Compound  Symmetry  Case  Theory  Remark  Result  measured
rhombohedral Ru2Co4Ni  R3m  -  DFT (r2SCAN)  -  magnetization M 1.29 Bohr magnetons per atom  -
triclinic C7H5NTe5  P-1  -  HSE06+D3(BJ)  doubtful: the cells may differ in a second way, such as a distortion that only some of them made, so their differences needn't come from the stated change  calculated band gap 0.47 eV  -
Ga4Al2PSb5  R3  -  r²SCANh  -  calculated direct band gap 0.783 eV  -
rhombohedral Hg2Zn5S5Se2  R3m  +1.6% (0001) biaxial strain  DFT (PBEsol)  -  calculated band gap 0.62 eV  -
tetragonal Ni7Ir  P4/mmm  -  SevenNet-0 (machine-learned potential)  without LO-TO splitting  highest optical phonon frequency at Γ 268 cm⁻¹  -
rhombohedral Ni2AuSn4  R-3m  -  DFT (r2SCAN)  -  a 4.241 Å; unit-cell parameter c 26.62 Å; theoretical density 9.485 g cm⁻³; average nearest-neighbor distance 2.640 Å; shortest center-to-vertex distance in the Au coordination polyhedron 2.649 Å; maximum first-shell Au–neighbour separation r_max 2.868 Å  a = 4.226 Å (diffraction)
monoclinic In3GaAl2Sb5P  Cm  -  PBEsol0  -  optical absorption threshold at 10 per micron 2.323 eV; reflectance at 589 nm 34.05 %; refractive index at a wavelength of 589 nm 3.774; extinction coefficient at 589 nm 0.316; refractive index at a wavelength of 193 nm 1.210; extinction coefficient at 193 nm 2.788  -
LaSH  P-6m2  at 3 GPa  evGW0@r²SCAN  -  calculated direct band gap 4.299 eV  -
HgInSbSe  R3m  -  SevenNet-l3i5 (machine-learned potential)  -  lowest zone-centre optic mode frequency (negative when imaginary) 24.72 cm⁻¹  -
tetragonal Ta5WFe4  P4/mmm  at 3 GPa  HISS  -  magnetization M 0.42 Bohr magnetons per atom  -
Ni8CuRhAl10  I4/mmm  +1.5% biaxial strain in the (001) plane  PET-OMat-S (machine-learned potential)  -  atomic volume 12.4 Å³/atom  -
chalcopyrite lithium aluminum telluride  -  -  DFT (PBEsol)  -  static dielectric constant ε0 8.4  -